First-principles data

ScAl<sub>3</sub>O<sub>6</sub> (space group P-3m1, #164), Sn substitutional on Al (Sn<sub>Al</sub>) (6-fold site), 8.33% Sn
functional: DFT-PBE
theoretical largest spacing between adjacent energy levels near the Fermi level: 2.401 eV
theoretical energy gap between occupied and unoccupied states: 0.000 eV

Ca<sub>3</sub>Hg<sub>3</sub>As<sub>2</sub>P (space group P-62m, #189)
functional: DFT-PBEsol
remark: doubtful: the cell and its end members may not have kept one structure
excess enthalpy over a mechanical mixture of P-62m CaHgAs and P-62m CaHgP: 0.146 meV per atom

perovskite CaMnO<sub>3</sub> (space group Pnma, #62), (1 0 0)-oriented surface, 10.7 Å film
functional: DFT-PBE
remark: not the ground state
maximum site-projected spin moment: 2.294 Bohr magnetons

ordered Sn<sub>0.25</sub>Ge<sub>0.75</sub>I<sub>2</sub> (space group R-3m, #166)
functional: DFT (LDA)
stiffness matrix element C44: 5.70 GPa
max. Γ phonon freq. (computed cell): 175.4 cm⁻¹
excess enthalpy over a mechanical mixture of R-3m GeI<sub>2</sub> and R-3m SnI<sub>2</sub>: 6.577 meV per atom
Poisson's ratio from the Hill-averaged bulk and shear moduli: 0.289

Co<sub>2</sub>C (space group Pnnm, #58)
functional: DFT (LDA)
unit-cell parameter a: 4.255 Å
b: 4.287 Å
c: 2.828 Å
measured: a = 4.447, b = 4.371, c = 2.897 Å (X-ray powder diffraction, on the paper's own axes)

Mn<sub>3</sub>Co<sub>2</sub>Ni<sub>7</sub> (space group P2/m, #10)
functional: DFT-PBEsol
total magnetic moment per atom: 1.11 μB/atom

WC-type TaN, (11-20)-oriented surface, 4.4 Å film
functional: MACE-MPA-0 (machine-learned potential)
surface energy γ: 2.71 J m⁻²

ordered Hf<sub>0.25</sub>Zr<sub>0.75</sub>Se<sub>2</sub> (space group P-3m1, #164), 2D sheet, 1 layer
functional: PBE0@PBE
ionization energy: 6.34 eV

B1 PbTe, (0 0 1)-oriented surface, 12.9 Å film
functional: SCAN
ionization energy: 4.64 eV
measured: PbTe (Fm-3m): ionisation energy = 4.9 eV (photoemission threshold)

fcc Cu, Hf on a lattice site (Hf<sub>Cu</sub>), 1 in 27
functional: DFT-PBEsol
energy of substitution: 0.35 eV

HfTiZrSe<sub>4</sub>Te<sub>2</sub> (space group Cm, #8)
functional: rev-vdW-DF2
cell volume per atom: 26.3 Å^3/atom

Rb<sub>2</sub>CaSnCl<sub>5</sub>Br (space group Amm2, #38)
functional: DFT-PBEsol
remark: doubtful: the cell and its end members may not have kept one structure
excess enthalpy over a mechanical mixture of Cmmm Rb<sub>2</sub>Ca<sub>2</sub>Cl<sub>5</sub>Br and Cmmm Rb<sub>2</sub>Sn<sub>2</sub>Cl<sub>5</sub>Br: 12.63 meV per atom

SiGe<sub>3</sub>C<sub>2</sub>O<sub>4</sub> (space group C2, #5)
functional: MACE-MPA-0+D3(BJ) (machine-learned potential)
cell volume per atom: 12.4 Å^3/atom

Cd<sub>3</sub>FeO<sub>4</sub> (space group Fmmm, #69)
functional: DFT-PBE
remark: not the ground state
density of states within about 0.4 eV of the Fermi energy: 0.334 states/eV per atom
spin polarization near the Fermi level: -52.74 %
maximum site-projected spin moment: 2.110 Bohr magnetons

ZrO2 (space group P42/nmc), (100) surface, 9.1 Å film
functional: DFT-PBE
electron affinity χ: 2.19 eV
measured: ZrO2 (phase not stated): electron affinity = 2.07 eV

BaSrZrRuO6 (space group Cm)
functional: DFT (LDA)
density of states within about 0.4 eV of the Fermi energy: 0.371 states/eV per atom
spin polarization near the Fermi level: -16.31 %
maximum site-projected spin moment: 0.933 Bohr magnetons